PET-OMAD-S (machine-learned potential) predicts that TaW2N3 (R32) has a cell volume per atom of 10 Å³ per atom.

PBEsol gives rhombohedral In₃Al₂N₃As₂ (#160) (at 1.5 GPa) a frequency of the lowest Γ-point optical mode (negative values denote imaginary frequencies) of 24.97 cm-1.

HSE06 gives orthorhombic V₃C₄ (#71) (on the lattice of V3B4) a calculated band gap of 0.0 eV.

HSE06+D3(BJ) gives β-vanadium pentoxide (+2.4% biaxial strain in the (001) plane) a frequency of the lowest Γ-point optical mode (negative values denote imaginary frequencies) of 93.22 cm-1.

PBEsol predicts that AgInTe2 (R-3m) (on the lattice of AgBiTe2) has a calculated band gap of 0.0 eV. When unstrained AgInTe2 (I-42d) is measured, the band gap is 1.0 eV.

r2SCAN predicts that hexagonal MoN₂ (molybdenum dinitride) (#194) (at 10 GPa) has a cell volume per atom of 9 Å³ per atom.

r2SCAN gives monoclinic BaAgBr₃ (#12) a mean electronic dielectric constant ε_∞ of 3.450 and a directionally averaged long-wavelength refractive index of 1.857.

PBEsol gives triclinic ZnAlGaSe₂STe (#1) a frequency of the lowest Γ-point optical mode (negative values denote imaginary frequencies) of 73.25 cm-1, a mean electronic dielectric constant ε_∞ of 7.542 and a directionally averaged long-wavelength refractive index of 2.746.

HSE06 predicts that rhombohedral Ca₂RhZn₃ (#166) has a calculated band gap of 0.0 eV.

r2SCAN+D3(BJ)-ATM gives tetragonal Rb₂SeCl₄IBr (#107) a mean electronic dielectric constant ε_∞ of 3.837, a directionally averaged long-wavelength refractive index of 1.959 and a birefringence n_∥ − n_⊥ relative to the optic axis of 0.226.

r2SCAN gives M'-yttrium tantalate (#13) a cell volume per atom of 12 Å³ per atom. In the lab, it shows a volume of 12.21 Å³/atom (diffraction).

PBEsol gives TaNbC2 (Pmmn) a bulk modulus K of 333 GPa.

MS0 gives orthorhombic VWIrNi (#47) a DOS near E_F (about ±0.2 eV) of 0.527 states/eV per atom and a mean Fermi velocity ⟨v_F⟩ of 5.009 10⁵ m/s.

HSE06 gives monoclinic SbNO (#9) (remark: without LO-TO splitting) a highest optical phonon frequency at Γ of 928 cm-1.

PBEsol gives tetragonal Sr₂CdSe₂F₂ (#115) (remark: without LO-TO splitting) a highest optical phonon frequency at Γ of 299 cm-1.

r2SCAN gives tetragonal KRbAl₂Si₂ (#99) a ρ_calc of 2.482 g cm⁻³, a mean distance to the closest neighbouring atom of 2.846 angstrom, a length of lattice vector a of 4.261 angstrom, a cell parameter along the c axis of 8.649 angstrom and an average nearest-neighbor distance at the 8-coordinate Rb site of 3.590 angstrom.